Simulation summary

Within PET-OMat-S (machine-learned potential), Pt3NiGe2Si2 (Pm) (-3% biaxial strain in the (001) plane) is found to have an energy relative to the unstrained cell of 20.27 meV/atom and a mean in-plane stress, positive in tension of -7.138 GPa.

Within DFT-PBEsol, indium aluminum nitride (In$_3$AlN$_4$) (P3m1) is found to have a lattice constant a of 3.425 Å, a lattice constant c of 11.19 Å, a density of 6.244 g/cm³ and a mean distance to the nearest neighbour of 2.051 Å.

ZrSi$_2$N$_4$ (Pm) was studied in HSE06@PBE, where its theoretical band gap equals 3.47 eV.

Within DFT-PBE, W4Cr (R-3m) is found to have a lattice constant a of 4.428 Å, a lattice constant c of 13.54 Å, a density of 17.07 g/cm³, a mean distance to the nearest neighbour of 2.697 Å, a shortest distance from Cr to its first shell of neighbours of 2.700 Å and a longest distance from Cr to its first shell of neighbours of 2.705 Å.

Within DFT-PBEsol, barium lead tin oxide (Ba$_2$PbSnO$_6$) (P4/mmm) (-0.5% equibiaxial strain in (001)) (remark: doubtful) is found to have a density of states within about 0.2 eV of the Fermi level of 0.042 states/eV per atom.

Within PET-OMat-S (machine-learned potential), sodium iron manganese oxide (NaFeMnO$_4$) (Imma) (-1.5% [001] uniaxial strain) is found to have a volume of 11.6 Å³/atom.

cadmium zinc sulfide (CdZnS$_2$) (R3m) (+2.25% [11$\bar{2}$0]/[1$\bar{1}$00] shear strain) was studied in PET-OMat-S (machine-learned potential), where its energy relative to the unstrained cell equals 0.980 meV/atom and its shear stress equals 0.599 GPa.

Within DFT (LDA), silver indium selenide (AgInSe$_2$) (I4/mcm) is found to have a density of 7.352 g/cm³, a mean distance to the nearest neighbour of 2.713 Å, a lattice constant a of 7.257 Å, a lattice constant c of 6.531 Å and a mean distance from the Ag site to its 14 nearest neighbours of 3.270 Å. Measurements on AgInSe2 (chalcopyrite, I-42d) find a density of 5.81 g/cm³ (X-ray).

cadmium zinc sulfide (CdZn$_2$S$_3$) (P3m1) (+1.6% biaxial (0001) strain at constant perpendicular cell length) was studied in DFT-PBE, where its hole mass (harmonic mean over directions) equals 0.455 m_e.

Within DFT-PBEsol, AgAl (R-3m) (-1.2% biaxial strain in the (0001) plane) is found to have a volume of 16.0 Å³/atom.

Within SevenNet-l3i5 (machine-learned potential), the Fe-Pt-Co compound FePtCo$_6$ (P4/mmm) is found to have a bulk modulus of 209 GPa.

Within DFT-PBE, SnSi$_3$O$_8$ (Immm) (-3% equibiaxial strain in (001)) is found to have a mean electron effective mass of 0.38 m_e.

tin lead silicide (Sn$_2$PbSi) (R3m) (+2% [0001] uniaxial strain) was studied in r2SCAN+D3(BJ), where its theoretical band gap equals 0.00 eV.

In3GaAs4 (R3m) was studied in r2SCAN+D4 (remark: doubtful: it includes the strain energy of another functional's geometry), where its formation energy equals -0.37 eV/atom.

AlB2-type HoB$_2$ was studied in DFT-r2SCAN, where its mean Fermi velocity equals 5.693 10⁵ m/s and its largest spin moment on one atom equals 3.902 μB.

Within MACE-MPA-0 (machine-learned potential), aluminum nitride (AlN) (P6$_3$/mmc) (initial structure: NiAs type) is found to have an elastic Debye temperature of 1220 K. In experiments on AlN (P63mc), the Debye temperature is 966 K (single crystal, from elastic constants, average of measured single-crystal elastic constants).